First-principles data

Formula & Space group & Functional & Remark & Total magnetic moment per atom [μ_B/atom] & measured \\
\hline
AlB2-type B$_{2}$Mn & No. 191 & optB86b-vdW & in its own antiferromagnetic order & 0.00 & saturation moment per atom = 0.0633 μB (AlB2 type) \\
CsGdHgSe$_{3}$ & No. 63 & rev-vdW-DF2 & in its own antiferromagnetic order & 0.00 & - \\
Pd$_{2}$Si & No. 189 & r²SCAN & - & 0.00 & - \\
karelianite (O$_{3}$V$_{2}$) & - & HSE06+D3 & in its own antiferromagnetic order & 0.00 & - \\
D03 Fe$_{3}$Ga & - & revPBE+D3 & - & 1.50 & - \\
Co$_{3}$V & No. 194 & rVV10 & - & 0.00 & - \\
Cu$_{2}$NiSn & No. 225 & MS2 & - & 0.00 & - \\
hexagonal Pd2Ge & P-62m & LDA & - & 0.00 & - \\
NaOsO3 & Pnma & PBE+D3 & in its own antiferromagnetic order & 0.00 & - \\
CdEuGeS$_{4}$ & No. 40 & vdW-DF2 & in its own antiferromagnetic order & 0.00 & - \\
FePS3 & C2/m & PBE+D3 & D3 may have made this false; in its own antiferromagnetic order & 0.00 & - \\
Mn$_{2}$Mo$_{3}$O$_{8}$ & No. 186 & vdW-DF-cx & - & 0.00 & - \\
B20 CoSi & P213 & HSE & - & 0.50 & - \\
haydeeite (Cl$_{2}$Cu$_{3}$H$_{6}$MgO$_{6}$) & - & r²SCAN0 & - & 0.17 & - \\
Co$_{3}$Nb & No. 186 & r²SCAN0 & - & 1.51 & Co3Nb (C15, Fd-3m): saturation moment per atom = 0.128 μB \\
Fe$_{2}$O$_{4}$Yb & No. 166 & r²SCAN0 & - & 1.43 & - \\
half-Heusler CoSbTi & - & RPBE & - & 0.00 & - \\
double perovskite Ba$_{2}$CoO$_{6}$W & - & HSEsol & - & 0.30 & saturation moment per atom = 0.21 μB (in a saturating field, 1.6 K, pulsed-field magnetization) \\
β-AuTi$_{3}$ & No. 223 & r²SCAN+rVV10 & in its own antiferromagnetic order & 0.00 & - \\
C15 Cr$_{2}$Nb & No. 227 & r²SCAN+D3 & - & 0.00 & - \\
orthorhombic PdTi martensite & - & BEEF-vdW & - & 0.00 & - \\
FeB-type MnB & Pnma & rev-vdW-DF2 & - & 0.91 & saturation moment per atom = 0.96 μB (extrapolated to 0 K) \\
rock-salt OV & - & revPBE & in its own antiferromagnetic order & 0.00 & - \\
FeSi-type CrSi & - & SCAN & in its own antiferromagnetic order & 0.00 & - \\
pyrochlore O$_{7}$Ti$_{2}$Yb$_{2}$ & - & PBE+D3 & - & 0.18 & - \\
Heusler GaHfNi$_{2}$ & - & optB88-vdW & - & 0.00 & - \\
AlCu$_{2}$Mn Heusler alloy & No. 225 & PBE+D3 & - & 0.86 & net moment = 0.9 μB/atom (roughly, at 4 K, by vibrating-sample magnetometry, on single crystals) \\
isoferroplatinum (FePt$_{3}$) & - & BEEF-vdW & in its own antiferromagnetic order & 0.00 & Fe0.25Pt0.75 (alloy, Fm-3m): saturation moment per atom = 0.94 μB (4.2 K, magnetization) \\
alpha-Cr$_{2}$O$_{3}$ & - & r²SCANh & in its own antiferromagnetic order & 0.00 & - \\
Pb4FeSb6S14 & P21/c & vdW-DF-cx & it relaxed far from the starting structure & 0.00 & - \\
C15 LuRh$_{2}$ & - & OFR2 & - & 0.00 & - \\
CoGa2O4 & Imma & BEEF-vdW & in its own antiferromagnetic order & 0.00 & - \\